At the r2SCAN level, Pd4AuIn [C2/m] shows a volume per atom of 16 Å³/atom.
According to r2SCAN, V6Ru5Ir [P2/m] has a volume per atom of 13 Å³/atom.
According to r2SCAN, CaTc2F11 [I4/mcm, No. 140] has a volume per atom of 14 Å³/atom.
At the r2SCAN level, PuO2Cl2 [Pnma, No. 62] shows a volume per atom of 22 Å³/atom.
At the r2SCAN level, Fe3Rh12Al [P4/mmm, No. 123] shows a volume per atom of 14 Å³/atom.
Measurements on BaLu2CuO5 (Pnma) find a volume of 13.18 Å³/atom (diffraction). According to r2SCAN, BaLu2CuO5 [Pnma, No. 62] has a volume per atom of 13 Å³/atom.
According to r2SCAN, Sr2LaZn2 [P4/mbm, No. 127] has a volume per atom of 33 Å³/atom.
According to r2SCAN+rVV10, C13H13N4O7P [P-1] has a volume per atom of 10 Å³/atom.